DFT results

Within r²SCAN+rVV10, tetragonal Bi₂Sr₅OS (No. 123) is found to have a volume of 31 Å³ per atom.
Within DFT-r2SCAN, monoclinic Ag₂PtSr₆N (No. 14) is found to have a volume of 32 Å³ per atom.
Ni₃Nb₂Si Laves phase was studied in DFT-r2SCAN, where its volume equals 13 Å³ per atom.
Within DFT-r2SCAN, K5PoO6 (C2/m) is found to have a volume of 18 Å³ per atom.
Within DFT-r2SCAN, Ca2Pd4Sn3Ge (P-4m2) is found to have a volume of 22 Å³ per atom.
Within DFT-r2SCAN, CaNiIn (Pnma) is found to have a volume of 21 Å³ per atom.
Measurements on MnBaSb2 (I4/mmm) find a volume of 31.22 Å³/atom (diffraction). tetragonal MnBaSb₂ (No. 139) was studied in r²SCAN+rVV10, where its volume equals 30 Å³ per atom.
Within DFT-r2SCAN, orthorhombic PtPd₂Fe₃ (No. 65) is found to have a volume of 14 Å³ per atom.
Within DFT-r2SCAN, tetragonal La₂Li₂O₂TeSe (No. 99) is found to have a volume of 20 Å³ per atom.
C14H16N2S (P-1) was studied in r²SCAN+rVV10, where its volume equals 9 Å³ per atom.
Within r²SCAN+U, SrCuCoF6 (C2) is found to have a volume of 14 Å³ per atom.
Within DFT-r2SCAN, cubic Au₆Pd₇Ca₄ (No. 229) is found to have a volume of 19 Å³ per atom.
tetragonal RuFeBaP₂ (No. 119) was studied in DFT-r2SCAN, where its volume equals 19 Å³ per atom.
As measured, Tl2S5 (P212121) has a volume of 25.97 Å³/atom (diffraction). Within r²SCAN+rVV10, orthorhombic Tl₂S₅ (No. 19) is found to have a volume of 26 Å³ per atom.
Ca5Al4 (C2/m) was studied in DFT-r2SCAN, where its volume equals 29 Å³ per atom.
Cu2O(SeO4) (C2/c) was studied in r²SCAN+U, where its volume equals 12 Å³ per atom.